Simulation summary

TASK run on InGaPAs (Pmm2, no. 25), ε = -3.6% along [001], all other strain components zero finished: theoretical band gap = 1.57 eV
HSE06 run on IrLiIn2 (Fm-3m, no. 225) finished: theoretical band gap = 0.00 eV
DD-PBE0 run on CaGeSe2 (Pm, no. 6) finished: theoretical band gap = 1.04 eV
HSE06 run on In2S3 (Imm2, no. 44), +2% uniaxial strain parallel to [100] finished: theoretical band gap = 1.89 eV; vs measured: unstrained In2S3 (beta, tetragonal, I41/amd): band gap = 2.0 eV (single crystal, optical absorption)
LDA run on Si5C (P3m1, no. 156) finished: theoretical band gap = 0.00 eV
evGW@r2SCAN run on InGaAlAs3 (Cc, no. 9) finished: theoretical band gap = 1.60 eV
vdW-DF2 run on ScAuAg2 (P4mm, no. 99) finished: theoretical band gap = 0.00 eV
HSE03 run on Na2TiF6 (P-62m, no. 189), lattice fixed to that of Na2ZrF6 finished: theoretical band gap = 5.58 eV
BLYP run on VB3 (R-3m) finished: theoretical band gap = 0.00 eV
HSE12s run on Rb2SeCl4IBr (I4mm) finished: theoretical band gap = 2.34 eV
evGW0@PBEsol run on AlGeO3 (P-31m, no. 162), at p = 2.5 GPa finished: theoretical band gap = 6.45 eV
r²SCAN run on Pb5S4Te (R-3m), +2% biaxial strain in the (11-20) plane, other dimensions held finished: theoretical band gap = 0.79 eV
PBEsol run on BePb4SSe4 (R3m, no. 160) finished: theoretical band gap = 0.32 eV
PBEsol run on K2CaCdBi2 (P-4m2, no. 115) finished: theoretical band gap = 0.19 eV
TASK run on NaLi2BiBr6 (R3, no. 146) finished: theoretical band gap = 4.65 eV
HSE06 run on In2Se (P-3m1, no. 164), ε_biax = -0.5% in the (11-20) plane finished: theoretical band gap = 0.00 eV